{"compound": "TlIn4I5", "space_group": "Immm", "system": "(100) surface, 9.6 Å film", "method": "HSE", "ionization energy [eV]": 5.3}
{"compound": "ZrSHBr", "system": "two-dimensional crystal", "method": "r2SCAN+rVV10", "remark": "doubtful", "ionization energy [eV]": 7.0}
{"compound": "Sb2S3", "space_group": "P21/c", "system": "sheet, 4 layers", "method": "r2SCAN+D3(BJ)", "ionization energy [eV]": 5.9}
{"compound": "LuBiO4", "space_group": "P2/c", "system": "(001) surface, 5.4 Å film", "method": "HISS", "ionization energy [eV]": 9.0}
{"compound": "Ag2SnSSe2(010) surface", "space_group": "Cmc21, no. 36", "system": "7.2 Å film", "method": "rMS-RPBEl", "ionization energy [eV]": 5.3}
{"compound": "SnSi2Ge3(010) surface", "space_group": "Cmc21, no. 36", "system": "10.5 Å film, hydrogen-capped", "method": "LDA", "ionization energy [eV]": 3.7}
{"compound": "ZrSSe(010) surface", "space_group": "Pnma, no. 62", "system": "5.8 Å film", "method": "TASK", "ionization energy [eV]": 5.0}
{"compound": "In5P2AsSb2(100) surface", "space_group": "Imm2, no. 44", "system": "8.7 Å film", "method": "HSE", "ionization energy [eV]": 5.3}
{"compound": "CsReCl6(11-20) surface", "space_group": "R-3, no. 148", "system": "14.0 Å film", "method": "HSE", "ionization energy [eV]": 7.3}
{"compound": "Cd3ZnSe3Te(010) surface", "space_group": "Cm, no. 8", "system": "10.7 Å film", "method": "r²SCAN", "ionization energy [eV]": 5.9}
{"compound": "Te2SeO7", "system": "V substituting for Te in a sheet, 1 in 8", "method": "mBEEF", "ionization energy [eV]": 7.7}
{"compound": "InAl2P2Sb(100) surface", "space_group": "I-4m2, no. 119", "system": "6.2 Å film", "method": "r²SCAN", "ionization energy [eV]": 5.1}
{"compound": "SrPdF6(11-20) surface", "space_group": "R-3m, no. 166", "system": "7.3 Å film", "method": "optB88-vdW", "ionization energy [eV]": 8.7}
{"compound": "AsP", "space_group": "C2/m, no. 12", "system": "two-dimensional crystal, 2 layers", "method": "vdW-DF", "ionization energy [eV]": 5.2}
{"compound": "Si3CGe2", "space_group": "P3m1", "system": "(11-20) surface, 3.6 Å film", "method": "rev-vdW-DF2", "ionization energy [eV]": 5.0}
{"compound": "Sc5GaN6", "space_group": "C2/m", "system": "(010) surface, 4.7 Å film", "method": "HSE", "ionization energy [eV]": 3.4}
{"compound": "ZrGe2O6(11-20) surface", "space_group": "P-31m, no. 162", "system": "9.8 Å film", "method": "HSEsol", "ionization energy [eV]": 8.7}
{"compound": "AuGaTe3(010) surface", "space_group": "P-1, no. 2", "system": "19.2 Å film", "method": "mBEEF", "ionization energy [eV]": 4.9}
{"compound": "SiGe2N4(010) surface", "space_group": "P21/m, no. 11", "system": "6.0 Å film", "method": "GGA-PBEsol", "ionization energy [eV]": 6.3}
{"compound": "BeCdO2(110) surface", "space_group": "I-42d, no. 122", "system": "4.9 Å film", "method": "HSE03", "ionization energy [eV]": 6.4}
{"compound": "Hg2Zn3Se2Te3(11-20) surface", "space_group": "R3m, no. 160", "system": "4.3 Å film", "method": "LDA", "ionization energy [eV]": 5.5}
{"compound": "β-SrHN(010) surface", "system": "9.7 Å film", "method": "GGA-PBEsol", "ionization energy [eV]": 2.8}
{"compound": "RbVBr3", "system": "(10-10)-cut slab, about 13 Å thick, with Na for the outermost Rb", "method": "GGA-PBEsol", "ionization energy [eV]": 3.3}
{"compound": "YSI", "space_group": "Pmmn, no. 59", "system": "two-dimensional crystal, 2 layers", "method": "rVV10", "ionization energy [eV]": 6.6}
{"compound": "ScAlN2", "system": "(001)-cut slab, about 8 Å thick ({100} on the underlying cubic axes), with Y for the outermost Sc", "method": "HSE", "ionization energy [eV]": 1.9}
{"compound": "MgHg2ZnS4(11-20) surface", "space_group": "R3m, no. 160", "system": "4.0 Å film", "method": "AM05", "ionization energy [eV]": 5.8}
{"compound": "Hf3S3Se2Te", "system": "sheet", "method": "HSE", "remark": "doubtful", "ionization energy [eV]": 6.0}
{"compound": "HgZnS2(010) surface", "space_group": "Pna21, no. 33", "system": "7.9 Å film", "method": "LDA", "ionization energy [eV]": 6.2}
{"compound": "MgSb2F8", "system": "neutral point defect V_F (site 1 of 3) in a sheet, 33-atom cell", "method": "HSE", "remark": "doubtful", "ionization energy [eV]": 4.8}
{"compound": "Mg2Cd2HgS5(010) surface", "space_group": "Cm, no. 8", "system": "4.1 Å film", "method": "rSCAN", "ionization energy [eV]": 6.5}
{"compound": "ScBi2SbSe6", "space_group": "Cm, no. 8", "system": "two-dimensional crystal, 2 layers", "method": "LDA", "remark": "doubtful", "ionization energy [eV]": 5.9}
{"compound": "zirconium(IV) sulfide", "space_group": "R-3m, no. 166", "system": "two-dimensional crystal, 4 layers", "measured": "ZrS2 (P-3m1): ionisation energy 6.9 eV (single crystal, (001) face, photoemission threshold)", "method": "HISS", "ionization energy [eV]": 7.5}